Task: estimate the DFT-PBEsol result for NbIr₃ (P6₃/mmc, hexagonal) (on the lattice of WIr3) (remark: doubtful).
Answer: electronic density of states near the Fermi level (within about 0.2 eV) 0.339 states/eV per atom

Task: estimate the MS1 result for CaZn3 (Pm-3m).
Answer: electronic density of states near the Fermi level (within about 0.2 eV) 0.505 states/eV per atom and ⟨v_F⟩ 8.252 10⁵ m/s

Task: estimate the DFT (LDA) result for HfTaZnGa (I4̄m2, tetragonal).
Answer: electronic density of states near the Fermi level (within about 0.2 eV) 0.541 states/eV per atom and ⟨v_F⟩ 4.840 10⁵ m/s

Task: estimate the DFT-r2SCAN result for In₅As₂Sb₃ (R3̄m, rhombohedral).
Answer: electronic density of states near the Fermi level (within about 0.2 eV) 0.555 states/eV per atom, modulus of rigidity (Hill average) 23.18 GPa, polycrystalline Young's modulus (Hill) 61.65 GPa, elastic stiffness coefficient c11 92.13 GPa, elastic stiffness coefficient c12 38.10 GPa and elastic stiffness coefficient c13 50.71 GPa

Q: What does rev-vdW-DF2 give for La₂PdCuGe₂ (P6̄m2, hexagonal) (at 6 GPa)?
A: The electronic density of states near the Fermi level (within about 0.2 eV) is 0.720 states/eV per atom.

Q: What does DFT-r2SCAN give for DyV₂O₆ (P3̄1m, trigonal)?
A: The electronic density of states near the Fermi level (within about 0.2 eV) is 0.680 states/eV per atom, the spin polarisation of the electronic states near the Fermi level is -100 % and the largest local magnetic moment (spin contribution) is 4.772 μ_B.

Task: estimate the vdW-DF-cx result for AgCu₅Sn₂ (Amm2, orthorhombic) (remark: doubtful).
Answer: electronic density of states near the Fermi level (within about 0.2 eV) 0.279 states/eV per atom

Q: What does LAK give for Ti₄ZnInN₂ (P6̄m2, hexagonal) (-3% uniaxial strain along [1-100])?
A: The electronic density of states near the Fermi level (within about 0.2 eV) is 0.449 states/eV per atom.

Q: What does DFT-PBEsol give for YWO₄ (Cmmm, orthorhombic) (-3% biaxial strain in the (001) plane)?
A: The electronic density of states near the Fermi level (within about 0.2 eV) is 0.389 states/eV per atom, the E_strain is 20.52 meV per atom and the average in-plane normal stress (+ tensile, − compressive) is -9.144 GPa.

Q: What does WC give for B19 VPt (Pmma) (+3% uniaxial strain along [001])?
A: The electronic density of states near the Fermi level (within about 0.2 eV) is 1.037 states/eV per atom and the ⟨v_F⟩ is 3.053 10⁵ m/s.

Task: estimate the HSE03 result for HfRh₆Ga (P4/mmm, tetragonal).
Answer: electronic density of states near the Fermi level (within about 0.2 eV) 0.515 states/eV per atom

Q: What does OFR2 give for SrCuSi (P6̄m2, hexagonal) (on the lattice of SrGaSi)?
A: The electronic density of states near the Fermi level (within about 0.2 eV) is 0.610 states/eV per atom and the ⟨v_F⟩ is 4.825 10⁵ m/s.

Task: estimate the DFT-HSE06 result for TiIrAs (P6̄2m, hexagonal).
Answer: electronic density of states near the Fermi level (within about 0.2 eV) 0.420 states/eV per atom

Task: estimate the SG4 result for B2 CoGa (Pm-3m) (at 3 GPa).
Answer: electronic density of states near the Fermi level (within about 0.2 eV) 0.687 states/eV per atom and ⟨v_F⟩ 2.683 10⁵ m/s

Task: estimate the DFT-PBEsol result for Rh₂FeSb (I4/mmm, tetragonal).
Answer: electronic density of states near the Fermi level (within about 0.2 eV) 0.810 states/eV per atom, ⟨v_F⟩ 3.000 10⁵ m/s, spin polarisation of the electronic states near the Fermi level -55.76 % and largest local magnetic moment (spin contribution) 2.871 μ_B

Task: estimate the DFT-PBEsol result for tetragonal perovskite SrRuO₃ (I4/mcm, tetragonal) (+1% uniaxial strain along [001]).
Answer: electronic density of states near the Fermi level (within about 0.2 eV) 0.507 states/eV per atom, spin polarisation of the electronic states near the Fermi level -16.37 %, largest local magnetic moment (spin contribution) 0.981 μ_B, E_strain 0.907 meV per atom and uniaxial normal stress (compression negative) 2.406 GPa
In the lab, unstrained SrRuO3 (Pnma) shows an ordered moment of 1.4 μB (for Ru, neutron powder diffraction).